DFT results

According to derived from G₀W₀@HSE06, KBa2Ga2F11 (I4/mmm) has a G0W0 correction to the HSE06 band gap of 2.87 eV. At the r2SCAN level, the (010) surface of MoP2 (Cmc21) shows a vacuum work function of 4.89 eV. According to r2SCAN+rVV10, YLi₂KI₆ (#146) has a bulk modulus B of 17 GPa. At the diffusion Monte Carlo on cohesion (with LDA's fixed nodes, against r2SCAN) level, RbScO2 (P63/mmc) shows a ΔE_coh (DMC − DFT) of -0.02 eV/atom. At the HSE06 level, Ag2B2Te3S (C2) shows a calculated lowest direct bandgap of 1.61 eV, a ρ_calc of 6.19 g/cc and an energy relative to competing phases of 224 meV atom⁻¹. At the r2SCAN+U level, delafossite silver ferrite (#166) shows a calculated energy gap of 1.57 eV. Measurements on it find an optical gap of 1.82 eV (3-layer polytype, powder, diffuse reflectance). At the r2SCAN level, Mo₂Nb₆Hf (#12) shows a ρ_calc of 9.61 g/cc, an energy relative to competing phases of 13 meV atom⁻¹, a cohesive energy (E_coh) of 6.30 eV/atom and an electronic density of states at the Fermi level N(E_F) of 1.07 per eV per atom. At the r2SCAN level, Ag₃PSe₄ (#31) shows a ΔE_f of -0.16 eV/atom. At the r2SCAN level, the (100) surface of β-Ga2Se3 (Cc) (remark: may be polar) shows a γ_surf of 0.47 J/m^2. According to r2SCAN+U, WV₂O₈ (#8) has an average volume per atom of 13.0 Å³ per atom. At the r2SCAN+rVV10 level, AgBa₂O₂Cl (#166) shows a ρ_calc of 4.87 g/cc, an energy relative to competing phases of 21 meV atom⁻¹ and a cohesive energy (E_coh) of 4.72 eV/atom. According to the RPA on formation and cohesion (on r2SCAN's orbitals), Au₈Nb (#139) has an E_coh (RPA) of 3.65 eV/atom and an energy of formation from the elements within the RPA of 0.047 eV/atom. At the r2SCAN level, pyrochlore-type scandium disilicate shows a G of 164.7 GPa and a Young's modulus (Y) of 410 GPa. In the lab, Sc2Si2O7 (beta (type C), C2/m) shows a Young's modulus of 229 GPa (ceramic, 300 K, nanoindentation). According to r2SCAN+U, AgNi3O2F6 (P2/m) has an average volume per atom of 11.5 Å³ per atom. At the r2SCAN+rVV10 level, CuP4Se4I (Cmce) shows a magnetization M of 0.00 μ_B/atom. At the HSE06 level, MgNi2O4 (I41/amd) shows a calculated energy gap of 1.97 eV. According to r2SCAN linear response, Fe5GeB2 (I4/mcm) (transition: Curie) has a mean-field Curie temperature from linear-response theory of 2120 K, a Curie-Weiss temperature from linear response of 2044 K and a width of the magnon spectrum calculated by linear response of 959 meV. According to r2SCAN, AuSiP (#160) has a ρ_calc of 6.97 g/cc, an energy relative to competing phases of -117 meV atom⁻¹ and a cohesive energy (E_coh) of 4.06 eV/atom. According to r2SCAN, Zr3Ti2Ga3 (P63/mcm) has a bulk modulus B of 118 GPa. According to r2SCAN, the CoFe₆Ge (01-18) surface (#160) has a γ_surf of 2.21 J/m^2. According to r2SCAN, the GaRhHf (10-11) surface (#189) has a γ_surf of 1.85 J/m^2. According to r2SCAN, TlPd₅As (#123) has a G of 53 GPa and a Young's modulus (Y) of 142 GPa. At the HSEsol level, FeMnY₂O₆ (#14) shows a ΔE_f of -2.89 eV/atom. According to r2SCAN, the Au₃Fe (001) surface (#123) has a γ_surf of 1.01 J/m^2. According to r2SCAN, SrO₃ (#41) has an average volume per atom of 14.2 Å³ per atom. At the PBE0 level, orthorhombic lithium manganese(III) oxide shows a calculated energy gap of 4.24 eV. According to HSE06, Ba₃AsP₂ (#189) has a calculated lowest direct bandgap of 1.29 eV. According to r2SCAN, MnNbSi (#189) has a ρ_calc of 6.78 g/cc, an energy relative to competing phases of 11 meV atom⁻¹, a cohesive energy (E_coh) of 5.38 eV/atom and an electronic density of states at the Fermi level N(E_F) of 0.56 per eV per atom. At the HSE06 level, TiBi₁₂O₂₀ (#197) shows a calculated lowest direct bandgap of 3.95 eV. At the r2SCAN level, thorium monosilicide (#225) shows a ΔE_f of -0.71 eV/atom. Measurements on ThSi (Pnma) find a formation enthalpy of -0.663 eV/atom (298 K). At the r2SCAN level, B20 RuGe (P213) shows a G of 89.7 GPa and a Young's modulus (Y) of 232 GPa. At the r2SCAN level, CsCl-type RuTi shows a magnetization M of 0.00 μ_B/atom.